First-principles data

Ba2ZrTiO6 in P4/mmm, no. 123 (-2% uniaxial strain along [110]) was studied in DFT (PBEsol), where its ⟨ε_⊥⟩ equals 0.488 %.

Within GFN1-xTB (tight binding), SiC in P63/mmc, no. 194 is found to have a V/N of 12 Å^3/atom. Experiment gives SiC (24-layer polytype, R3m) a volume of 10.37 Å³/atom (diffraction).

Within DFT (r2SCAN), Y2VPO8 in I-4m2, no. 119 (-2% biaxial strain in the (001) plane) is found to have a strain energy of 8.952 meV per atom and an average of the two in-plane principal stresses (tension taken as positive) of -5.633 GPa.

Within HSE06@PBE, δ-H3AlO3 is found to have a calculated minimum direct energy gap of 7.532 eV.

Within PET-OMat-S+D3(BJ) (machine-learned potential), In4TeSe2S in P3m1, no. 156 (P3m1 order with 12% unlike pairs) is found to have an energy difference ΔE with respect to the P3m1 arrangement having 0% dissimilar-atom pairs of -0.507 meV per atom.

Within DFT (PBE), CuBiTeSe in Pmc21, no. 26 (+1% biaxial strain in the (100) plane) is found to have a calculated band gap of 0.0 eV.

A sheet of ZrNBr was studied in DFT (PBEsol), where its mean nearest-neighbour (NN) spacing equals 2.376 angstrom, its geometric thickness (center to center of the outermost atoms) equals 6.505 angstrom, its lattice constant a equals 3.616 angstrom and its mean distance between the bromine site and the 6 closest atoms equals 3.020 angstrom.

Within DFT (PBEsol), ScInAlN3 in Cm (-3.6% biaxial strain in the (001) plane) is found to have a lattice constant a of 15.59 angstrom, a lattice constant b of 3.000 angstrom, a lattice parameter c of 5.813 angstrom, a density of 5.766 g/cc, a mean nearest-neighbour (NN) spacing of 2.052 angstrom and a shortest N nearest-neighbour distance of 1.928 angstrom.